Benchmark for AlB2-type CrB2

Poisson's ratio
- calculated, PBE0: 0.16
- calculated, r2SCAN0: 0.142
- calculated, HSE06: 0.147
- calculated, RPBE: 0.194
- calculated, r2SCAN+D3: 0.161
- calculated, PBE: 0.204
- calculated, LDA: 0.255
- calculated, LAK: 0.158
- calculated, PBEsol: 0.267
- calculated, HSEsol: 0.166
- calculated, SevenNet-0 (machine-learned potential): 0.432
- calculated, r2SCAN: 0.163
- calculated, r2SCAN+rVV10: 0.163
- calculated, r2SCAN+D4: 0.161
- lab: 0.206 (single crystal, 300 K, rectangular parallelepiped resonance)
- lab: 0.207 (300 K, Hill average of measured elastic constants)

Lattice constant a
- calculated, revPBE+D3: 2.923 Å
- calculated, BLYP: 2.971 Å
- calculated, PBE: 2.956 Å
- calculated, revPBE: 2.971 Å
- calculated, r2SCAN: 2.981 Å
- calculated, vdW-DF2: 2.972 Å
- calculated, PBE+D3: 2.932 Å
- calculated, AM05: 2.982 Å
- calculated, revTPSS: 2.947 Å
- calculated, PBE0: 2.982 Å
- calculated, LDA: 2.952 Å
- calculated, vdW-DF3-opt2: 2.945 Å
- calculated, PBEsol: 2.956 Å
- calculated, HSE06: 2.982 Å
- lab: 2.969 Å (hexagonal)
- lab: 2.971 Å (powder, 300 K, X-ray diffraction)

Shear modulus
- calculated, HSE06: 212.3 GPa
- calculated, r2SCAN+rVV10: 202 GPa
- calculated, PBE: 191 GPa
- calculated, HSE06+D3: 230 GPa
- calculated, LAK: 214 GPa
- calculated, r2SCAN: 198 GPa
- calculated, SCAN: 199 GPa
- calculated, HSEsol: 222 GPa
- calculated, MS2: 218 GPa
- calculated, rVV10: 187 GPa
- calculated, LDA: 174 GPa
- calculated, PBE0: 215 GPa
- calculated, PBEsol: 147.5 GPa
- calculated, BEEF-vdW: 191 GPa
- lab: 175 GPa (single crystal, 300 K, rectangular parallelepiped resonance)

Density
- calculated, PBEsol: 5.511 g/cm³
- calculated, PBE: 5.3 g/cm³
- calculated, r2SCAN: 5.21 g/cm³
- lab: 5 g/cm³ (C32)

Formation energy
- calculated, r2SCAN+rVV10: -0.363 eV/atom
- calculated, SevenNet-0 (machine-learned potential): -0.412 eV/atom
- calculated, PBEsol: -0.381 eV/atom
- calculated, vdW-DF2: -0.206 eV/atom
- calculated, PBE+D3: -0.395 eV/atom
- calculated, HSE06: -0.269 eV/atom
- calculated, BEEF-vdW, with its ensemble's spread: -0.356 eV/atom
- calculated, r2SCAN: -0.351 eV/atom
- calculated, PBE0: -0.26 eV/atom
- calculated, r2SCAN0: -0.227 eV/atom
- calculated, PBE: -0.355 eV/atom
- calculated, RPBE: -0.344 eV/atom
- calculated, B3LYP: -0.206 eV/atom
- calculated, LDA: -0.379 eV/atom
- lab: -130 kJ/mol, or -0.449 eV/atom (formation enthalpy, 298 K)
- lab: -119 kJ/mol, or -0.412 eV per atom (formation enthalpy, at 298 K, by solute-solvent drop calorimetry)
- lab: -30 kcal/mol, or -0.434 eV/atom (formation enthalpy, hexagonal)
- lab: -31 kcal/mol, or -0.448 eV/atom (formation enthalpy, C32, hexagonal)

Thermal expansion at 300 K
- calculated, r2SCAN: 6.7 10⁻⁶/K
- calculated, r2SCAN, quasi-harmonic to first order: 6.7 10⁻⁶/K
- lab: 10.5 10⁻⁶/K (300 to 1300 K)

C12
- calculated, optB86b-vdW: 140 GPa
- calculated, LDA: 184 GPa
- calculated, r2SCAN+D4: 93.6 GPa
- calculated, HSE06: 97.55 GPa
- calculated, r2SCAN+D3: 93.2 GPa
- calculated, r2SCAN: 90.9 GPa
- calculated, r2SCANh: 87.6 GPa
- calculated, PBE: 138 GPa
- calculated, RPBE: 120 GPa
- calculated, r2SCAN+rVV10: 92.3 GPa
- calculated, SevenNet-0 (machine-learned potential): 338.9 GPa
- calculated, PBE0: 112 GPa
- calculated, rev-vdW-DF2: 142 GPa
- calculated, PBEsol: 181.9 GPa
- lab: 117.3 GPa (single crystal, 300 K, rectangular parallelepiped resonance)

C44
- calculated, B3LYP: 139 GPa
- calculated, r2SCAN: 147 GPa
- calculated, RPBE: 141 GPa
- calculated, PBE0: 172 GPa
- calculated, r2SCAN+D4: 156 GPa
- calculated, LDA: 195 GPa
- calculated, PBE: 150 GPa
- calculated, optB86b-vdW: 153 GPa
- calculated, r2SCAN+rVV10: 152 GPa
- calculated, HSE06: 169 GPa
- calculated, PBEsol: 181.4 GPa
- calculated, SevenNet-0 (machine-learned potential): 22.13 GPa
- calculated, vdW-DF2: 115 GPa
- calculated, BLYP: 114 GPa
- lab: 143.1 GPa (single crystal, 300 K, rectangular parallelepiped resonance)

Lattice constant c
- calculated, r2SCAN: 3.056 Å
- calculated, BEEF-vdW: 3.06 Å
- calculated, LDA: 2.85 Å
- calculated, PBE: 3.047 Å
- calculated, SCAN: 3.081 Å
- calculated, HSE06: 3.089 Å
- calculated, HSEsol: 3.046 Å
- calculated, HSE06+D3: 3.04 Å
- calculated, MS2: 3.079 Å
- calculated, PBEsol: 2.932 Å
- calculated, optB88-vdW: 3.072 Å
- calculated, rev-vdW-DF2: 3.038 Å
- calculated, PBE0: 3.086 Å
- calculated, revTPSS: 3.015 Å
- lab: 3.074 Å (AlB2 type)
- lab: 3.071 Å (hexagonal)

Young's modulus
- calculated, optB86b-vdW: 461 GPa
- calculated, AM05: 430 GPa
- calculated, r2SCAN+rVV10: 469 GPa
- calculated, rVV10: 453 GPa
- calculated, BEEF-vdW: 456 GPa
- calculated, PBE: 459 GPa
- calculated, BLYP: 393 GPa
- calculated, r2SCAN0: 495 GPa
- calculated, PBE0: 498 GPa
- calculated, PBEsol: 374.6 GPa
- calculated, rev-vdW-DF2: 462 GPa
- calculated, HSE06: 489.6 GPa
- calculated, LDA: 436 GPa
- calculated, r2SCAN: 461 GPa
- lab: 540 GPa
- lab: 422.5 GPa (single crystal, 300 K, rectangular parallelepiped resonance)